Calculated properties

the yttrium scandium indium selenide Y2ScIn3Se6 (C2/m) was studied in DFT (r2SCAN) (remark: doubtful), where its electron effective mass equals 0.82 m_e.
Within hybrid DFT (HSE06), the Sb_Se defect (site 1 of 3) in Pb6S2Se3Te (P3m1) (1 in 12) is found to have a computed widest DOS gap near the Fermi level EF of 0.647 eV and a computed HOMO-LUMO energy gap ΔEHL of 0.000 eV.
AuCu3-type UPb3 (Pm-3m) was studied in LDA (VWN) (remark: not the ground state), where its density of states within about 0.2 eV of the Fermi energy equals 2.624 states/eV per atom, its ⟨vF⟩ equals 1.401 10⁵ m/s, its spin polarization ratio near the Fermi energy equals 67.75 % and its maximum site-projected spin moment equals 2.193 μ_B. Experimentally, it has an ordered moment of 1.7 μB (for U, roughly).
Within DFT (r2SCAN), a (010)-oriented surface of nickel monoboride (Pnma) (8.9 Å film) is found to have a vacuum work function of 5.4 eV.
the tantalum molybdenum nitride Ta5MoN6 (P-6) was studied in DFT (r2SCAN), where its formation enthalpy equals -1.2 eV atom⁻¹.
Within PET-OMAD-S (machine-learned potential), the Al_In defect (site 3 of 3) in In3Ga3P2Sb4 (Cm) (1 in 9) is found to have a substitution energy of -0.4 eV.
Within r²SCAN+rVV10, a (001)-oriented surface of intermetallic TiPtAu (P4/nmm) (8.5 Å film) is found to have a vacuum work function of 5.1 eV.
Within PBEsol+DMFT, a (101)-oriented surface of intermetallic Ta3Mo2Fe (P4/mmm) (9.0 Å film) is found to have a computed band gap of 0.0 eV.
A (11-20)-oriented surface of tantalum molybdenum nitride Ta2MoN3 (P-6m2) (7.3 Å film) was studied in hybrid DFT (HSE06), where its computed band gap equals 0.0 eV.
The Cd_Cu defect in barium copper bismuth selenide BaCuBiSe3 (P-1) (1 in 6) was studied in DFT (r2SCAN), where its computed widest DOS gap near the Fermi level EF equals 0.892 eV and its computed HOMO-LUMO energy gap ΔEHL equals 0.000 eV.
Within DFT (r2SCAN), the barium arsenide Ba2As (I4/mmm) is found to have a volume per atom of 38 A^3/atom. In experiments on Ba2As (I4/mmm), the volume is 38.07 Å³/atom (diffraction).
The Ge_Si defect (site 2 of 2) in calcium zirconium iridium silicide CaZrIr4Si4 (P4/mmm) (1 in 16) was studied in DFT (r2SCAN), where its density of states within about 0.4 eV of the Fermi energy equals 0.280 states/eV per atom.
the rubidium gold cadmium sulfide RbAuCdS2 (Pcca) was studied in DFT (r2SCAN), where its formation enthalpy equals -0.9 eV atom⁻¹.
The neutral K_i defect in Rb2K2OBr2 (I4/mmm) (35-atom cell) was studied in mTASK, where its maximum site-projected spin moment equals 0.013 μ_B.
The Zr_Mo defect (site 1 of 2) in beta-magnesium molybdate (C2/m) (1 in 4) was studied in DFT-PBEsol, where its total magnetization of the cell equals 2 μ_B and its maximum site-projected spin moment equals 0.552 μ_B.
WMo2STe3Se2 (Cm) was studied in rev-vdW-DF2, where its volume per atom equals 23 A^3/atom.
intermetallic Sc4Cu3AuGa4 (Pm) was studied in DFT-PBEsol, where its density of states within about 0.4 eV of the Fermi energy equals 0.578 states/eV per atom and its enthalpy of mixing ΔH_mix from the Pnma end members ScCuGa and ScAuGa equals 4.97 meV atom⁻¹.
Within DFT-PBEsol, the yttrium scandium oxide Y3ScO (R-3m) is found to have a density of states within about 0.4 eV of the Fermi energy of 1.125 states/eV per atom.
A two-dimensional crystal of TaSn3SSe7 (Pm) (1 layer) was studied in rVV10, where its formation enthalpy equals -0.3 eV atom⁻¹.
Within DFT-PBEsol, Te substituting for B in AlB2-type HfB2 (P6/mmm) (1 in 16) is found to have a density of states within about 0.4 eV of the Fermi energy of 0.258 states/eV per atom.
Within DFT (r2SCAN), a (11-20)-oriented surface of Ti2PBi (P63/mmc) (5.4 Å film) is found to have a vacuum work function of 4.4 eV.
intermetallic Au3Ag2 (I4/mmm) was studied in DFT (LDA) (remark: doubtful), where its density of states within about 0.2 eV of the Fermi energy equals 0.307 states/eV per atom.
Within DFT (r2SCAN), the yttrium rhodium indium germanide Y3RhIn3Ge2 (P-62m) is found to have a volume per atom of 22 A^3/atom.
TaRu3B (Pm-3m) was studied in rMS-RPBEl, where its density of states within about 0.4 eV of the Fermi energy equals 0.287 states/eV per atom.
Within DFT (r2SCAN), intermetallic YPtAg (Cmcm) is found to have a density of states within about 0.2 eV of the Fermi energy of 0.406 states/eV per atom.
A neutral Li-on-In antisite in LiInS2 (Pna21) (32-atom cell) was studied in optB88-vdW (remark: doubtful: the moment doesn't fit the electron count, so bands are partly filled on this k-mesh), where its total magnetization of the cell equals 1.849 μ_B and its maximum site-projected spin moment equals 0.275 μ_B.
Within hybrid DFT (HSE06), a sheet of HfZr2Se3Te3 is found to have a density of states within about 0.4 eV of the Fermi energy of 0.092 states/eV per atom.
The (101) surface of BaPbCl4 (P4/mmm) (8.2 Å film) was studied in DFT-PBEsol, where its specific surface energy equals 0.2 J m⁻².
Within DFT-PBEsol, intermetallic DyTl (Pm-3m) is found to have a net spin moment of 2.3 Bohr magnetons per atom.
The Ni_Mg defect in cubic magnesium dioxide (1 in 16) was studied in DFT (r2SCAN), where its substitution energy equals 3.5 eV.
A (110)-oriented surface of intermetallic MgNbCo2 (Fm-3m) (8.4 Å film) was studied in DFT (r2SCAN), where its density of states within about 0.2 eV of the Fermi energy equals 0.616 states/eV per atom, its spin polarization ratio near the Fermi energy equals 4.38 % and its maximum site-projected spin moment equals 1.357 μ_B.
Within HSE12, a (101) film of CoAu5 (about 11 Å thick ({331} on the underlying cubic axes), with Zn for the outermost Au) is found to have a net spin moment of 0.4 Bohr magnetons per atom.